Simulation summary

Zr3PtS8 (R-3m) was studied in HSE06, where its computed band gap equals 1.25 eV.
Within PBEsol, ordered PbSi0.5Ge1.5 (P3m1) (on the lattice of Sn2SiGe3) is found to have a mean distance to the nearest neighbour of 2.457 Å and a mean distance from the Pb site to its 4 nearest neighbours of 2.674 Å.
Within PBEsol, In2Ga2SiO8 (C2/m) is found to have a hole mass (harmonic mean over directions) of 3.734 m_e.
ordered Ga0.5Al0.5N (P3m1) was studied in PBEsol, where its hole mass (harmonic mean over directions) equals 0.666 m_e.
CoNi3Al4 (P4/mmm) (at 3 GPa) was studied in PBEsol, where its volume equals 11.4 Å³ per atom.
CdMnTe2 (P3m1) (at 1.5 GPa) was studied in PBEsol0, where its magnetic moment equals 1.25 μB per atom.
SrHfO3 (Imma) (+0.5% uniaxial strain along [100]) was studied in HSE06@PBE, where its computed band gap equals 5.85 eV. As measured, unstrained SrHfO3 (cubic perovskite, Pm-3m) has a band gap of 6.1 eV.
β-NiZn (Pm-3m) was studied in LAK, where its volume equals 12.3 Å³ per atom. Measurements on it find a volume of 12.30 Å³/atom (diffraction).